DFT results

r²SCAN gives Sr2TiNbO6 in I4/m a thermal pressure coefficient at 300 K (r2SCAN) of 4.99 MPa/K. r²SCAN predicts that HgZn2F6 in P-31m has a Fröhlich polaron coupling constant αe of conduction-band electrons of 3.31, an Eb of the large electron polaron of 137.2 meV, a Fröhlich coupling constant for holes of 8.67, a ⟨ħω_LO⟩ of 40 meV, an optical dielectric constant entering the Fröhlich polaron model of 2.72 and an ε_static (polaron model input) of 9.0. r²SCAN predicts that molybdenum oxide (MoO₃) in P31m has a net magnetization of 0.00 μB/atom. r²SCAN predicts that Mn₂SeS in Pmmn has an electron effective mass for density of states calculations of 2.07 m_0, an electron effective mass in the lightest direction of 0.64 m_0, a m*e along the heaviest axis of 2.51 m_0, a vertical energy gap from the conduction band edge to the next band up of 0.00 eV, a density of states effective mass of holes mdh of 0.54 m_0 and an effective hole mass mh* along the direction of smallest mass of 0.27 m_0. HSE predicts that Sr₂NH in R-3m has a calculated direct band gap of 2.77 eV, a ρ_calc of 3.99 g/cm³ and a formation energy with respect to competing phases of -22 meV per atom. r²SCAN+rVV10 with independent particles and HSE06's gap, at 589 nm predicts that LiCaTeI in P4/mmm has a birefringence at 589 nm (if below the direct band gap) of 0.091 and a refractive index at 589 nm (for photon energies below the direct gap) of 2.33. GGA-PBEsol predicts that hafnium tantalum boride (HfTaB₃) in Cmcm has an average volume per atom of 11.6 Å³ per atom. r²SCAN+rVV10 predicts that Pb(N3)Br in Pnma has a ρ_calc of 5.93 g/cm³, a formation energy with respect to competing phases of 277 meV per atom and a cohesion energy of 3.86 eV/atom. r²SCAN+rVV10 gives Sr2ZnAs2 in Pmmn a heat of formation of -1.15 eV/atom. an independent-particle absorption spectrum (r²SCAN, shifted to HSE06's gap) gives Ti₃O₃N₂ in Cmcm a birefringence value (Δn) at λ = 589 nm of 0.409, a refractive index n (λ = 589 nm) of 2.81 and a calculated absorption onset relative to the band gap of 0.14 eV. HSE06+D3 predicts that tin selenide (SnSe₂) in R-3m has a calculated direct band gap of 1.08 eV, a ρ_calc of 6.07 g/cm³ and a formation energy with respect to competing phases of 10 meV per atom. Measurements on SnSe2 (P-3m1) find a smallest direct gap of 1.62 eV (optical measurement). Measurements on SnSe2 (trigonal, P-3m1) find a density of 6.01 g/cm³. r²SCAN+rVV10 predicts that zinc blende InP in F-43m has an electron effective mass for density of states calculations of 0.08 m_0, an electron effective mass in the lightest direction of 0.09 m_0, a m*e along the heaviest axis of 0.09 m_0, a vertical energy gap from the conduction band edge to the next band up of 3.35 eV, a density of states effective mass of holes mdh of 1.47 m_0 and an effective hole mass mh* along the direction of smallest mass of 0.47 m_0. When it is measured, the electron mass is 0.079 m_e (interband magnetooptic transitions) and the hole mass is 0.56 m_e (300 K).